| Compound | Space group | Case | Functional | Remark | Result | expt. |
|---|---|---|---|---|---|---|
| TiW4 | C2/m | - | MACE-MPA-0 (machine-learned potential) | without LO-TO splitting | highest zone-center phonon frequency 283 cm⁻¹ | - |
| tetragonal RuNiAl₂ | P4/mmm, No. 123 | (110)-oriented surface, 8.4 Å thick film | DFT-PBE | doubtful: it includes the strain energy of another functional's geometry | surface energy 1.91 J/m² | - |
| monoclinic AgP₂ | P2₁/c, No. 14 | (001)-oriented surface, 10.9 Å thick film | PBE+D3 | - | ionization potential 5.23 eV | - |
| SrCaPBr | P4/mmm | (110) surface, 6.1 Å film | DFT-r2SCAN | - | ionization potential 3.65 eV | - |
| YAl3N4 | Cmmm | - | DFT-PBE | - | bulk modulus 209 GPa | - |
| trigonal SnSi₃C₂Ge₂ | P3m1, No. 156 | (112̄0)-oriented surface, 9.1 Å thick film | DFT-PBE | - | electron affinity 4.37 eV | - |
| GaAl3As4 | Pm | Si substituting for Ga, 1 in 4 | DFT-PBE | - | substitution energy 1.45 eV | - |
| monoclinic TeSe | C2, No. 5 | (100)-oriented surface, 22.3 Å thick film | DFT-PBEsol | - | electron affinity 4.85 eV | - |
| orthorhombic MgSn₃O₄ | Pmm2, No. 25 | - | PBE+D3(BJ) | - | volume 17.2 Å³ per atom | - |
| ZnGeBr6 | R3 | sheet, 2 layers | PBE+D3(BJ) | doubtful: the reference from which the result counts may be unsound | ionization potential 6.90 eV | - |
| BiSbTe3 | - | neutral Sb-on-Bi antisite in a sheet, 35-atom cell | DFT-PBE | - | electron affinity 4.48 eV | - |
| monoclinic RuCo₂NiSi₈ | Cm, No. 8 | - | DFT-PBE | - | formation energy -0.37 eV per atom | - |
| NbWTe2S2 | - | sheet | DFT-r2SCAN | - | work function 5.04 eV | - |
| PtSTe | P3m1 | Bi substituting for Te, 1 in 9 | PBE+D3(BJ) | - | lattice constant a 3.842 Å; lattice constant c 4.765 Å; mean distance from the doped site to its 3 nearest neighbours 2.744 Å; change in volume per atom 0.901 % | - |
| Co3SeSi2S | R3m | neutral Co-on-Si antisite (8-fold site), 28-atom cell | DFT-PBEsol | - | mean outward shift of the defect site's first shell of neighbours 0.034 Å; largest shift of a host atom 0.220 Å | - |
| SrRuO3 | I4/mcm | - | RPBE | - | density of states within about 0.4 eV of the Fermi level 0.538 states/eV per atom; spin polarisation near the Fermi level -20.99 %; largest spin moment on one atom 1.090 μB | SrRuO3 (Pnma): ordered moment = 1.4 μB (for Ru, neutron powder diffraction) |
| TaAs | I41md | - | DFT-PBEsol | - | lattice constant a 3.427 Å; lattice constant c 11.65 Å | a = 3.437, c = 11.656 Å (NbAs type) |
| fergusonite LaNbO₄ | C2/c, No. 15 | - | DFT-r2SCAN | - | volume 14.0 Å³ per atom | volume = 13.85 Å³/atom (diffraction) |
| orthorhombic TiSi₃O₈ | Immm, No. 71 | N_O defect (site 2 of 3), 1 out of 24 | PW91 | doubtful: it includes the strain energy of another functional's geometry | substitution energy 4.43 eV | - |
| monoclinic In₂Ga₂P₃Sb | Pm, No. 6 | - | DFT-PBEsol | - | volume 24.6 Å³ per atom | - |
| B2NP | R3m | (11-20) surface, 8.7 Å film | LAK | doubtful: it includes the strain energy of another functional's geometry | surface energy 0.42 J/m² | - |
| trigonal InGaAlAs₃ | P3m1, No. 156 | (112̄0)-oriented surface, 4.1 Å thick film | DFT-PBEsol | - | ionization potential 5.35 eV | - |
| hexagonal MoSi₂ | - | (0001)-oriented surface, 6.6 Å thick film | DFT-PBEsol | - | surface energy 2.31 J/m² | - |
| orthorhombic SnSeS | Imma, No. 74 | (110)-oriented surface, 8.0 Å thick film | DFT-PBE | doubtful: it includes the strain energy of another functional's geometry | surface energy 0.23 J/m² | - |